We ran PET-MAD-S 1.6+D3(BJ) (machine-learned potential) on the hafnium platinum sulfide HfPtS4 (space group P2/m, #10) and found that its mean atomic volume is 20.5 A^3/atom. When monoclinic Cr3Se4 (space group C2/m, #12) ([010] axis strained uniaxially by +2%) is calculated with GGA-PBE, the mean atomic volume is 20.2 A^3/atom. We ran DFT-LDA on ordered Sn0.5Ge0.5 (space group P6_3mc, #186) (biaxially strained by +1.2% in the (11-20) plane) and found that its mean atomic volume is 28.7 A^3/atom. When ordered In0.5Ga1.5O3 (space group Cm, #8) (biaxially strained by +1.5% in the (001) plane) is calculated with GGA-PBE, the mean atomic volume is 12.2 A^3/atom. We ran SevenNet-l3i5 (machine-learned potential) on WMoFeB2 (space group Cmmm) and found that its mean atomic volume is 10.5 A^3/atom. We ran PET-MAD-S 1.6 (machine-learned potential) on SnS2 (space group Fd-3m) (-1% uniaxial strain along [110]) and found that its mean atomic volume is 23.5 A^3/atom. When ordered Ge0.9375Si0.0625 (space group Pm, #6) (at a pressure of 3 GPa) is calculated with Tersoff (force field), the mean atomic volume is 21.7 A^3/atom. We ran MACE-MPA-0+D3(BJ) (machine-learned potential) on ordered ScIn0.5Ga0.5Se3 (space group P-3m1, #164) and found that its mean atomic volume is 25.6 A^3/atom. When CaGaN (space group P4/nmm) (+0.8% biaxial strain in the (001) plane) is calculated with GGA-PBEsol, the mean atomic volume is 15.8 A^3/atom. In experiments on unstrained CaGaN (P4/nmm), the volume is 16.05 Å³/atom (diffraction). We ran SevenNet-0 (machine-learned potential) on CuAgIn5Sn intermetallic (space group P4mm, #99) (at a pressure of 1.5 GPa) and found that its mean atomic volume is 23.0 A^3/atom. We ran PET-OMat-S (machine-learned potential) on In2B2N3As (space group Pmm2, #25) and found that its mean atomic volume is 14.0 A^3/atom. We ran r2SCAN meta-GGA on the platinum palladium silicide PtPdSi2 (space group Pmc2_1, #26) ([001] axis strained uniaxially by -1%) and found that its mean atomic volume is 14.9 A^3/atom. When pentlandite Co9S8 is calculated with r2SCAN meta-GGA, the mean atomic volume is 13.5 A^3/atom. In the lab, Co9S8 (Fm-3m) shows a volume of 14.39 Å³/atom (diffraction). When NiSi2 (space group Fm-3m) is calculated with GGA-PBE, the mean atomic volume is 13.4 A^3/atom. In experiments on it, the volume is 13.17 Å³/atom (diffraction). When ordered AlP0.5As0.5 (space group R3m, #160) (biaxially strained by +3% in the (0001) plane) is calculated with RPBE, the mean atomic volume is 23.7 A^3/atom. When CoPdNi intermetallic (space group P3m1, #156) (biaxially strained by +3% in the (11-20) plane) is calculated with EAM (force field), the mean atomic volume is 13.0 A^3/atom.